Calculated properties

According to DFT-r2SCAN, La6AsS5 (C2/m) has a volume per atom of 26.2 Å^3/atom.
At the MACE-MPA-0 (machine-learned potential) level, NaAg2Cl3 (I4/mmm) shows a volume per atom of 22.5 Å^3/atom.
At the DFT-HSE06 level, Fe3InPb2 (Cmmm) shows a volume per atom of 21.0 Å^3/atom.
At the BEEF-vdW level, copper germanium telluride (Cu2GeTe3) (Cm) shows a volume per atom of 28.5 Å^3/atom.
According to SevenNet-0 (machine-learned potential), Ba2CaRuFe2O9 (P-3m1) has a volume per atom of 13.0 Å^3/atom.
According to DFT-r2SCAN, Ba5Ta3NbO15 (P3m1) has a volume per atom of 14.4 Å^3/atom.
According to DFT-HSE06, RbClF6 (R-3) has a volume per atom of 16.2 Å^3/atom.
According to DFT-r2SCAN, TiCoRh (P2/c) (remark: doubtful: it relaxed to a cell whose proportions differ from the given one's by over 8%) has a volume per atom of 13.4 Å^3/atom.
At the r2SCAN+SOC level, TaVMo (Imma) shows a volume per atom of 15.9 Å^3/atom.
According to DFT-r2SCAN, NbCr (Pm-3m) has a volume per atom of 14.7 Å^3/atom.
According to MEAM (force field), NiCu8 (I4/mmm) has a volume per atom of 11.7 Å^3/atom.
At the DFT-PBEsol level, Ta4Mo (I4/m) shows a volume per atom of 17.1 Å^3/atom.
According to DFT-PBEsol, Sr2Rh (Fm-3m) has a volume per atom of 31.0 Å^3/atom.
At the DFT-PBEsol level, Cu2HfS2Se (C2/m) shows a volume per atom of 19.2 Å^3/atom.
According to SevenNet-0+D3(BJ) (machine-learned potential), gamma-magnesium orthogermanate has a volume per atom of 10.2 Å^3/atom. In experiments on it, the volume is 10.01 Å³/atom (diffraction).
At the MACE-MPA-0 (machine-learned potential) level, Ti6Ag3Au5 (Amm2) shows a volume per atom of 17.2 Å^3/atom.